Simulation summary

* monoclinic CdZnCl<sub>4</sub> (C2/m), 2D form, number of layers: 3: PBE+D3(BJ) calculated E<sub>g</sub> (direct) 3.832 eV
* HfOS (P213), (001) surface, 11.3 Å film: HSE06@PBE calculated E<sub>g</sub> (direct) 3.353 eV
* orthorhombic LiGe<sub>2</sub>N<sub>3</sub> (1 1 0) (Cmc2<sub>1</sub>), 9.6 Å thin film: PBEsol calculated E<sub>g</sub> (direct) 2.518 eV; vs experiment: bulk LiGe2N3 (Cmc21): band gap 4.16 eV
* ScInN2, (11-20) film, about 7 Å thick: PW91 calculated E<sub>g</sub> (direct) 1.515 eV